Compound	Space group	System	Method	Remark	Result	measured
R-Nb₂O₅	C2/m, No. 12	-	PBE	-	volume 14 Å³/atom	volume 14.64 Å³/atom (diffraction)
MgZn3Si4O12	C2	-	PBE	doubtful: it includes the strain energy of another functional's geometry	formation energy -2.4 eV/atom	-
TaNbCN	P3m1, No. 156	(11-20)-oriented surface, 4.5-Å-thick slab	PET-OMAD-S (machine-learned potential)	-	surface energy 3.1 J/m2	-
TaVN	P4/nmm	neutral N interstitial, 24-atom cell, from the pure elements	PBEsol	-	formation energy -1.1 eV	-
Ga₄Sb₃As	P-43m, No. 215	-	PET-MAD-S 1.6 (machine-learned potential)	-	shear modulus (Hill average) 31.84 GPa; Young's modulus (Hill average) 79.42 GPa; energy of mixing from GaSb and GaAs in the F-43m structure 18.48 meV/atom; Poisson's ratio (Hill average) 0.247; Vickers hardness (empirical estimate) 4.808 GPa; longitudinal speed of sound in a polycrystal 4.165 km/s	-
TaNbCS	Imm2, No. 44	(010)-oriented surface, 4.7-Å-thick slab	PBEsol	-	surface energy 2.7 J/m2	-
InAlSb₂	P3m1, No. 156	V_In× defect, relative to the pure elements, supercell of 36 atoms	PET-OMat-S (machine-learned potential)	-	formation energy 2.1 eV	-
B₂CSe	R3m, No. 160	nanosheet, number of layers: 3	rev-vdW-DF2	-	electron affinity 3.8 eV	-
zinc-blende BP	F-43m, No. 216	(110)-oriented surface, 16.0-Å-thick slab	PBE	doubtful: it includes the strain energy of another functional's geometry	surface energy 2.0 J/m2	-
CsCl-type NiAl	-	(110)-oriented surface, 6.0-Å-thick slab	LDA	-	surface energy 1.9 J/m2	-
Laves phase CsBi2	Fd-3m	Pb substituting for Bi, 1 in 16	TPSS	doubtful	density of states within about 0.4 eV of the Fermi level 0.367 states/eV per atom	-
In₅P₃As₂	R3m, No. 160	-	PBEsol	-	lowest optical phonon at the zone centre (negative if imaginary) 32.23 cm⁻¹	-
InGaAs₂	P-4m2, No. 115	V_In× defect (site 2 of 2), relative to the pure elements, supercell of 24 atoms	PBE	doubtful: it includes the strain energy of another functional's geometry	formation energy 2.5 eV	-
NaBiZr₂O₆	C2/m, No. 12	-	PBE	-	transverse speed of sound in a polycrystal 2.497 km/s; elastic Debye temperature 318.8 K	-
WMo	Imma, No. 74	(001)-oriented surface, 8.9-Å-thick slab	LDA	doubtful: it includes the strain energy of another functional's geometry	surface energy 3.4 J/m2	-
GeBiSbTe₄	R3m, No. 160	nanosheet, number of layers: 2	HSE06@PBE	-	theoretical band gap 0.8 eV	bulk GeBiSbTe4 (trigonal, R-3m): band gap 0.2 eV
MnFeCo₆Si₈	R3, No. 146	-	PET-OMat-S (machine-learned potential)	-	volume 11 Å³/atom	-
tetragonal AgO	-	V_Ag× defect (2-fold site), calculated in a cell of 32 atoms	PBEsol	-	mean outward shift of the defect site's first shell of neighbours 0.276 Å; largest shift of a host atom 0.290 Å	-
TiVSi₄	P2₁/m, No. 11	(010)-oriented surface, 7.1-Å-thick slab	PBE	-	work function 4.5 eV	-
Na₂GaAlO₄	Pc, No. 7	Al_Ga× defect, calculated in a cell of 32 atoms	HSE06@PBE	-	theoretical widest gap near the Fermi level 5.138 eV; theoretical gap between filled and empty levels 5.138 eV	-
B20 PtGa	-	(001)-oriented surface, 7.5-Å-thick slab	PBEsol	-	theoretical band gap 0.0 eV	bulk PtGa (B20, P213): band gap 0 eV (a metal, no gap)
Hf₂CN	Pmmn, No. 59	(010)-oriented surface, 9.2-Å-thick slab	PBEsol	-	work function 2.9 eV	-
GaInAsBi	P3m1	(11-20) surface, 8.7 Å film	LDA	-	ionization potential 4.8 eV	-
CuP2	P21/c	(001) surface, 13.9 Å film	PBEsol	-	ionization potential 5.3 eV	-
BiSbSeTe2	P1	neutral Te vacancy (site 3 of 4), 30-atom cell	PBEsol	-	theoretical widest gap near the Fermi level 0.218 eV; theoretical gap between filled and empty levels 0.218 eV	-
LiO4I	I41/a	sheet, 4 layers	PBE+D3(BJ)	-	mean distance to the nearest neighbour 1.837 Å; height between the outermost atoms 11.18 Å; mean spacing of the layers 3.010 Å	-
NbV	-	film, in (100) orientation,, approx. thickness 8 Å, Ta instead of the outermost V	LDA	doubtful	work function 4.2 eV	-
rutile GeO₂	-	(101)-oriented surface, 7.3-Å-thick slab	r2SCAN	-	ionization potential 7.6 eV	-
wurtzite GaN	P63mc	-	HSE06@PBE	-	theoretical widest gap near the Fermi level 2.945 eV; theoretical gap between filled and empty levels 2.945 eV	band gap 3.4 eV (2H)
CSi₃	R3m, No. 160	(11-20)-oriented surface, 9.9-Å-thick slab	PBE	doubtful: it includes the strain energy of another functional's geometry	surface energy 0.7 J/m2	-
Cd₃HgS₃Se	P3m1, No. 156	In_Cd defect (site 3 of 3), 16.7% In-doped	r2SCAN+D4	-	theoretical gap between filled and empty levels 0.000 eV	-
WC-type TaN	-	(11-20)-oriented surface, 10.2-Å-thick slab	rev-vdW-DF2	-	theoretical band gap 0.0 eV	bulk TaN (ε, hexagonal B35): band gap 0 eV (a metal, no gap)